Calculated properties

tetragonal CSi3Sn6 (space group I-4m2, No. 119) (under 1 GPa) was studied in LDA (remark: doubtful), where its DOS within ~0.2 eV of EF equals 0.191 states/eV per atom.
Co4Cu5Ni (space group P2/m) was studied in PBEsol, where its average volume per atom equals 10.9 Å3/atom.
Within PBEsol, trigonal francium copper sulfide FrCu3S2 (space group P-3m1, No. 164) is found to have an average volume per atom of 27.1 Å3/atom.
Sr4CaCd (space group P4/mmm) was studied in r2SCAN, where its average volume per atom equals 46.2 Å3/atom.
cubic Ag (space group Fm-3m, No. 225) was studied in PET-MAD-S 1.6 (machine-learned potential), where its average volume per atom equals 17.5 Å3/atom. As measured, it has a volume of 17.06 Å³/atom (diffraction).
trigonal C2Cr3N4Nb3 (space group P3m1, No. 156) was studied in PBEsol+SOC, where its magnetization M equals 0.51 μB/atom.
Within PBEsol, trigonal copper rhodium fluoride CuRhF6 (space group P-3, No. 147) (remark: doubtful) is found to have a magnetization M of 0.08 μB/atom.
tetragonal BCFeHf (space group P4/nmm, No. 129) ((001) biaxial strain, ε = +3%) was studied in r²SCAN+SOC (remark: not the ground state), where its magnetization M equals 0.32 μB/atom.
Within PBEsol, PbGeAs2 (space group Fdd2) is found to have a DOS within ~0.2 eV of EF of 0.370 states/eV per atom.
Within PET-OMat-S (machine-learned potential), monoclinic Au-Ag compound Au8Ag3 (space group C2/m, No. 12) is found to have a bulk modulus B0 of 123 GPa.
Within SOGGA, tetragonal Pd-Ga compound PdGa6 (space group P4/mmm, No. 123) is found to have an average volume per atom of 17.3 Å3/atom.
Within r2SCAN, monoclinic tungsten aluminum indium selenide W2AlInSe8 (space group Cm, No. 8) is found to have a spectral reflectance at 589 nm of 40.68 %, an extinction coefficient at 589 nm of 2.099, a n at 193 nm of 1.905 and an extinction coefficient at 193 nm of 1.967.
Within rev-vdW-DF2, rhombohedral Cl3Si (space group R-3, No. 148) is found to have a strong-absorption onset (α = 10 μm⁻¹) of 5.114 eV, a spectral reflectance at 589 nm of 8.929 %, a n at 589 nm of 1.852, an extinction coefficient at 589 nm of 0.000, a n at 193 nm of 2.086 and an extinction coefficient at 193 nm of 0.440.
cubic Mg-Sr compound MgSr (space group Pm-3m, No. 221) was studied in WC, where its computed band gap equals 0.00 eV.
Within r2SCAN, Mg2Zn3Te2O3 (space group P1) is found to have a computed band gap of 1.07 eV.
CuAgSbO3 (space group Pc) (at 10 GPa) was studied in HSE06, where its electron effective mass equals 1.81 m_e.
tetragonal As3In5P2 (space group I-4m2, No. 119) ((110) biaxial strain, ε = +1.6%) was studied in HSE06, where its out-of-plane strain normal to (110) equals -1.797 %.
rhombohedral BeHg3STe3 (space group R3m, No. 160) was studied in PBEsol, where its harmonic mean of the directional hole effective masses equals 0.114 m_e.
C18H16Cl2N4Pd (space group P-1) (at 0.5 GPa) was studied in rVV10, where its average volume per atom equals 10.0 Å3/atom. Experiment gives C18H16Cl2N4Pd (P-1) at ambient pressure a volume of 10.83 Å³/atom (293 K, diffraction).
Within rev-vdW-DF2, β-KrF2 (space group P42/mnm) is found to have a harmonic mean of the directional hole effective masses of 2.172 m_e.
Within PBEsol+DMFT, trigonal barium chromium vanadium oxide BaCrV2O8 (space group P-3m1, No. 164) is found to have a highest long-lived on-site d-electron moment in the paramagnetic (PM) phase of 1.901 Bohr magnetons and a largest unscreened (instantaneous) d-shell local moment of 2.271 Bohr magnetons.
Within PET-OMat-S (machine-learned potential), Mo3Rh2Ni (space group P-6m2) is found to have a lowest zone-centre optic mode frequency (negative when imaginary) of 69.11 cm⁻¹.
RbAuF4 (space group P4/mmm) was studied in PBEsol, where its average volume per atom equals 19.2 Å3/atom. Experimentally, RbAuF4 (I4/mcm) has a volume of 18.86 Å³/atom (diffraction).
Within optB88-vdW, hexagonal calcium rhodium germanide CaRh3Ge2 (space group P6/mmm, No. 191) (remark: doubtful) is found to have a DOS within ~0.2 eV of EF of 0.320 states/eV per atom.
LaMnSiN (space group P4/nmm) was studied in r2SCAN (remark: doubtful), where its bulk modulus B0 equals 113 GPa.
Within r2SCAN, BiGaTe3 (space group R3m) (on the lattice of BiSbTe3) is found to have a DOS within ~0.2 eV of EF of 0.751 states/eV per atom.
Mg2HfZrCo2Ga2 (space group P-4m2) (on the lattice of Mg2HfZrRh2Ga2) was studied in GAM, where its DOS within ~0.2 eV of EF equals 0.744 states/eV per atom, its electron spin polarization in an energy window around EF equals -43.51 % and its maximum atom-resolved spin moment equals 1.497 Bohr magnetons.
Within r2SCAN, Sn4H8N2S2 (space group C2/c) is found to have a computed band gap of 1.82 eV.
S (space group P3221) (at 1.5 GPa) was studied in r²SCAN+D3(BJ), where its average volume per atom equals 21.8 Å3/atom. As measured, S (Fddd) at ambient pressure has a volume of 26.15 Å³/atom (293 K, diffraction).
Within r2SCAN, rhombohedral S3Se2Zn5 (space group R3m, No. 160) (under uniaxial strain of -2.25% in the [0001] direction) is found to have a computed minimum direct band gap of 2.152 eV.
Within HSE06, Ca2SiO4 (space group P21/m) is found to have an average volume per atom of 13.2 Å3/atom. When Ca2SiO4 (P21/c) is measured, the volume is 14.02 Å³/atom (298 K, diffraction).
Within PBEsol, YNi3B2 (space group P6/mmm) (on the lattice of YRh3B2) is found to have a Debye temperature (elastic) of 410.6 K.